Computed values

1. NaAuC2 [P4/mmm]: DFT (r2SCAN) formation energy 0.19 eV/atom
2. tetragonal CeCo2B2N [I4/mmm]: DFT (r2SCAN) largest site-resolved magnetic moment 0.58 μ_B, magnetisation μ0M 0.13 T, magnitude of the spin polarization at the Fermi level 63 %, lowest energy among non-FM spin configurations, referenced to FM 17 meV per magnetic atom
3. orthorhombic Na4P2S7 [Fmm2]: hybrid DFT (HSE06) calculated band-gap energy 3.45 eV
4. orthorhombic CsCo2S3 [Cmcm]: DFT (r2SCAN) volume 25.4 Å^3/atom
5. Li3Cr3Te4I4 [R3m]: DFT (r2SCAN) (remark: the magnetic order is undecided) lowest energy among non-FM spin configurations, referenced to FM 0.0 meV per magnetic atom
6. rhombohedral Ti5Ni2Be11 [R-3m]: DFT (r2SCAN) total magnetic moment per atom 0.26 μB per atom
7. tetragonal NdPt3B [P4mm]: DFT-PBE formation energy -0.87 eV/atom
8. monoclinic GaSiBr3 [P2_1/m]: DFT (r2SCAN) formation energy -0.70 eV/atom
9. BeCO3 [Cc]: PBE0 calculated band-gap energy 8.53 eV
10. monoclinic MnW4I14 [Cm]: r2SCAN+U+rVV10 volume 37.5 Å^3/atom
11. triclinic Rb6Ni5Mn6O23 [P1]: r2SCAN+U volume 13.4 Å^3/atom
12. Bi2Se3 [C2/m]: HSE06+D3 formation energy -0.38 eV/atom [experiment: Bi2Se3 (R-3m): formation enthalpy = -140.2 kJ/mol (298 K)]
13. hexagonal Nb5Al3B [P6_3/mcm], compare: mixture: DFT-PBEsol PBEsol equilibrium volume 15.58 Å^3/atom, PBEsol formation enthalpy ΔHf at 0 K -0.408 eV/atom
14. monoclinic CsPtP [P2_1/c]: DFT (r2SCAN) ρ_calc 6.97 g/cm³, energy above the convex hull of competing phases -69 meV atom⁻¹, E_coh 3.98 eV/atom, total DOS at the Fermi energy 0.18 per eV per atom
15. monoclinic V5F12 [C2]: r2SCAN+U total magnetic moment per atom 0.41 μB per atom
16. monoclinic Rb3BAs2 [C2/c]: the RPA on the volume (on PBEsol's orbitals) volume in the random-phase approximation 34.11 Å^3/atom [experiment: volume = 34.62 Å³/atom (diffraction)]